Formula, Space group, measured, Functional, Atomic volume [Å^3/atom]
antifluorite dilithium selenide, "Fm-3m, No. 225", volume 18.05 Å³/atom (diffraction), PET-MAD-S 1.6 (machine-learned potential), 17.9